Computed values

Crystal  Symmetry  Case  Functional  Computed band gap [eV]  measured
zincblende mercury selenide  F-43m  -  DFT-PBEsol  0.00  band gap = 0.0 eV (zero-gap material)
Ca2TiZrO6  P4/mmm  -  DFT-HSE06  3.92  -
orthorhombic ordered Ba0.5Ca0.5ZrO3  Amm2  -  DFT-HSE06  4.96  -
Zr3TiO8  P-4m2  at 10 GPa  DFT-PBEsol  2.39  -
hexagonal boron phosphide (BP)  P6_3/mmc  -  vdW-DF-cx  0.00  BP (zinc blende, F-43m): band gap = 2.0 eV
tetragonal ordered InP0.5Sb0.5  P-4m2  P = 3 GPa  DFT-r2SCAN  0.25  -
cubic lead zirconate (PbZrO3)  Pm-3m  P = 5 GPa  DFT-PBEsol  2.32  -
tetragonal ordered Sc0.75Al0.25N  P4/mmm  -  DFT-PBEsol  0.00  -
rhombohedral ordered Cd0.5Hg0.5Se  R3m  at the lattice parameters of CdHgS2  DFT-PBEsol  0.00  -
Na3AgS2  Ibam  +0.5% biaxial strain in the (001) plane  HSE06@PBE  3.28  -
tetragonal barium zirconate (BaZrO3)  I4/mcm  -  HSE06@PBE  5.10  BaZrO3 (perovskite, Pm-3m): band gap = 5.0 eV (powder, optical spectroscopy)
orthorhombic KNaFeF4  Amm2  at the lattice parameters of KNaMnF4  PBEsol+U  3.28  -
In3ScO6  R3  -  DFT-PBEsol  2.11  -
trigonal Zn2PCl  P3m1  +3% biaxial (0001) strain at constant perpendicular cell length  DFT-HSE06  0.56  -
monoclinic MnCoNi2B4  Pm  -  DFT-PBE  0.00  -
cubic Sr2HfSnO6  Fm-3m  P = 3 GPa  DFT (LDA)  4.43  -
rhombohedral La2PbHfO6  R-3  -  DFT-r2SCAN  2.87  -
monoclinic ordered WSe1.75S0.25  Cm  -3% biaxial (001) strain at constant perpendicular cell length  GFN1-xTB (tight binding)  0.94  -
hexagonal AlCu  P-6m2  +1% uniaxial strain parallel to [1-100]  DFT-r2SCAN  0.00  unstrained AlCu (body-centered orthorhombic): band gap = 0 eV (metallic, no gap)
tetragonal ordered AlP0.5As0.25Sb0.25  P-42m  -3.6% uniaxial strain parallel to [110]  PBE+D3  0.25  -
monoclinic GeSi11  Cm  -  DFT-PBEsol  0.28  -
rhombohedral ordered InGa0.5Al0.5O3  R3  +0.8% biaxial strain parallel to (0001)  PBE0@PBE  4.00  -
monoclinic AgGaSSe  Pm  -  DFT-r2SCAN  0.00  AgGaSSe (alloy, I-42d): band gap = 2.33 eV (nanostructure, UV-vis absorption edge extrapolation)
cubic spinel zinc indate  -  -  HSE06@PBE  2.64  -